Q: What does DFT (r2SCAN) give for Cu₂O₄ScY (No. 164) (under biaxial strain of -2.4% in the (0001) plane)?
A: The average volume per atom is 13.6 A^3/atom.

Task: estimate the SevenNet-0 (machine-learned potential) result for LaNb₂ScSi₂ (No. 46) (remark: doubtful: it relaxed to a cell whose proportions differ from the given one's by over 8%).
Answer: average volume per atom 20.9 A^3/atom

Q: What does DFT-PBEsol give for Bi₂Cu₃K₂Rb (No. 166)?
A: The hole effective mass mh* harmonically averaged over directions is 0.506 m_0, the polycrystalline shear modulus in the Voigt-Reuss-Hill approximation is 11.26 GPa, the E_VRH is 28.54 GPa, the single-crystal elastic constant C11 is 34.58 GPa and the single-crystal elastic constant C12 is 13.48 GPa.

Task: estimate the PBEsol+D3(BJ) result for orthorhombic GeN₂Zn (No. 33) (uniaxial strain ε = +2% along [001]).
Answer: average electron effective mass 0.17 m_0

Task: estimate the DFT-PBEsol result for Co₂MnTi (No. 123).
Answer: lattice constant a 3.972 Å, c 3.008 Å, theoretical density 7.722 g cm⁻³ and mean nearest-neighbor separation 2.491 Å

Q: What does rVV10 give for C14H24Sn2 (C2/m)?
A: The average volume per atom is 10.7 A^3/atom.

Task: estimate the DFT (LDA) result for W2Sn3S2Se8 (P3m1).
Answer: DOS within ~0.4 eV of EF 0.304 states/eV per atom

Q: What does rev-vdW-DF2 give for Zr2TiSe3Te3 (P3m1)?
A: The formation energy from the elements is -1.07 eV atom⁻¹.

Q: What does rMS-RPBEl give for AgPd2Zn (Fm-3m) (started as I4/mmm)?
A: The average volume per atom is 15.0 A^3/atom.

Task: estimate the DFT (r2SCAN) result for Al₆As₆GaN (No. 8).
Answer: formation energy from the elements -0.61 eV atom⁻¹

Task: estimate the r2SCAN+D3(BJ) result for C₅H₁₀CdN₄O₄S₂ (No. 19) (remark: doubtful).
Answer: hole effective mass mh* harmonically averaged over directions 5.785 m_0

Task: estimate the DFT (r2SCAN) result for BaH₆MgSr (No. 156).
Answer: formation energy from the elements -0.55 eV atom⁻¹

Task: estimate the MS-PBEl result for PtSe₃TeV (No. 8) (under biaxial strain of +3% in the (100) plane) (remark: doubtful: the average over energy may be far from the value at the Fermi level itself, and can even change the other way).
Answer: DOS within ~0.2 eV of EF 0.349 states/eV per atom and DOS spin polarization near EF 50.47 %

Q: What does HSE06+D3 give for CI₂Se₄ (No. 33) (under an applied pressure of 4 GPa)?
A: The average electron effective mass is 0.34 m_0.

Q: What does DFT (LDA) give for TiMn4Al (F-43m)?
A: The DOS within ~0.2 eV of EF is 1.324 states/eV per atom.

Task: estimate the hybrid DFT (HSE06) result for AlInO₆W (No. 163) (under biaxial strain of +2.4% in the (112̄0) plane).
Answer: calculated min. direct gap 4.134 eV

Q: What does PBEsol+SOC give for Co₅Ta (No. 12)?
A: The total magnetic moment per atom is 0.86 μB per atom.

Q: What does DFT-PBEsol give for Pd5NiGe4 (Pm) (+1.5% uniaxial strain along [100])?
A: The DOS within ~0.2 eV of EF is 0.220 states/eV per atom, the energy relative to the unstrained structure is 0.776 meV per atom and the uniaxial tensile stress (negative in compression) is 1.217 GPa.

Task: estimate the PBEsol+SOC result for L12 Ni₃Pt (No. 221).
Answer: DOS within ~0.2 eV of EF 1.672 states/eV per atom, largest local magnetic moment (spin contribution) 0.635 Bohr magnetons and max. abs. orbital moment on a single atom 0.096 Bohr magnetons

Q: What does r2SCAN+rVV10 give for C₁₀H₁₄O₄Pt (No. 2) (under an applied pressure of 6 GPa)?
A: The average volume per atom is 7.3 A^3/atom.
In experiments on C10H14O4Pt (P-1) at ambient pressure, the volume is 9.54 Å³/atom (200 K, diffraction).

Q: What does PET-OMat-S (machine-learned potential) give for Al₅Pd₂Pt (No. 139) (in the unit cell of Al₅PtNi₂)?
A: The bulk modulus B0 is 218 GPa.

Q: What does r2SCAN+rVV10 give for C₆H₁₆I₂N₂Pd (No. 15) (under an applied pressure of 2 GPa) (remark: doubtful)?
A: The hole effective mass mh* harmonically averaged over directions is 1.791 m_0.

Q: What does DFT-PBEsol give for SrPbTeO6 (P312)?
A: The single-crystal elastic constant C13 is 49.05 GPa, the single-crystal elastic constant C33 is 88.11 GPa, the single-crystal elastic constant C44 is 37.11 GPa, the Poisson's ratio νH in the Hill approximation is 0.303, the aggregate compressional wave velocity VP is 4.695 km s⁻¹ and the transverse elastic wave velocity in the polycrystal is 2.493 km s⁻¹.

Q: What does DFT-PBEsol give for Al₄AsBi₅Ga₂ (No. 156)?
A: The formation energy from the elements is 0.04 eV atom⁻¹.

Q: What does hybrid DFT (HSE06) give for Pb3STe2 (Immm) (+3% biaxial strain in the (010) plane, other dimensions held) (remark: doubtful)?
A: The average electron effective mass is 0.17 m_0.

Q: What does PET-OMat-S (machine-learned potential) give for Al₃Au₂Hf₃Ir (No. 189) (under an applied pressure of 12 GPa)?
A: The average volume per atom is 16.8 A^3/atom.

Task: estimate the DFT (r2SCAN) result for CaO₃Sn (No. 127).
Answer: hole effective mass mh* harmonically averaged over directions 1.028 m_0 and 50th-percentile optical transition energy 9.195 eV

Q: What does SevenNet-0 (machine-learned potential) give for In₃Pu (No. 123) (remark: not the ground state)?
A: The formation energy from the elements is -0.25 eV atom⁻¹.

Task: estimate the PET-OMat-S (machine-learned potential) result for Tl3AgH4 (Imm2) (remark: without LO-TO splitting).
Answer: ω_max(Γ) 1179 1/cm

Task: estimate the rev-vdW-DF2 result for S (C2/c) (-1.5% biaxial strain in the (100) plane).
Answer: average volume per atom 24.6 A^3/atom
As measured, unstrained S (Fddd) has a volume of 25.52 Å³/atom (diffraction).

Task: estimate the HISS result for Ge₃IrNi₅ (No. 38).
Answer: DOS within ~0.2 eV of EF 0.173 states/eV per atom

Q: What does hybrid DFT (HSE06) give for GeMg₄O₈Si (No. 216) (under biaxial strain of -0.75% in the (001) plane)?
A: The calculated band gap is 6.06 eV.